When GeSi2N4 [Pm, #6] (-1.6% [100] uniaxial strain) is calculated with PET-MAD-S 1.6 (machine-learned potential), the volume is 10.9 Å³ per atom.
We ran PBEsol on CoGe2 [Cmce] (at 2 GPa) and found that its volume is 13.9 Å³ per atom.
We ran GFN1-xTB (tight binding) on WNbS2Se2 [P3m1, #156] and found that its volume is 17.6 Å³ per atom.
When ordered In0.5Ga0.5Te [I222, #23] is calculated with r²SCAN, the volume is 31.0 Å³ per atom.
We ran MACE-MPA-0 (machine-learned potential) on La2CuMg [P4/mmm] and found that its volume is 27.4 Å³ per atom.
When Na5LiS6 [Amm2, #38] (+2.4% equibiaxial strain in (010)) is calculated with PET-MAD-S 1.6 (machine-learned potential), the volume is 22.2 Å³ per atom.
We ran PET-MAD-S 1.6 (machine-learned potential) on cubic perovskite lead zirconium oxide and found that its volume is 14.4 Å³ per atom. In the lab, PbZrO3 (Pbam) shows a volume of 14.25 Å³/atom (300 K, diffraction).
We ran PET-OMat-S (machine-learned potential) on ordered Hf0.5Ti0.5NbSi2 [Pm, #6] and found that its volume is 15.7 Å³ per atom.
When lithium bismuthate [R-3, #148] is calculated with MACE-MPA-0 (machine-learned potential), the volume is 13.0 Å³ per atom.
We ran MACE-MPA-0 (machine-learned potential) on TiTaWN3 [Pm] (at 1.5 GPa) and found that its volume is 10.1 Å³ per atom.
When InGaAlSb3 [P3m1, #156] (+1.5% equibiaxial strain in (0001)) is calculated with PBEsol, the volume is 32.3 Å³ per atom.
When Ta2RuN3 [P-6] is calculated with LDA, the volume is 10.8 Å³ per atom.
When dicopper tin trisulfide [Cm, #8] (Cm configuration) is calculated with SevenNet-l3i5 (machine-learned potential), the volume is 20.6 Å³ per atom. Experiment gives Cu2SnS3 (Cc) a volume of 20.11 Å³/atom (diffraction).
We ran PBEsol on TaNbC [P3m1] (+3% biaxial strain in the (11-20) plane) and found that its volume is 14.3 Å³ per atom.
We ran revTPSS on strontium magnesium tungstate [Fm-3m, #225] and found that its volume is 12.5 Å³ per atom.
When Sr2MoO4 [I4/mmm, #139] (at a pressure of 6 GPa) is calculated with PBE, the volume is 13.9 Å³ per atom.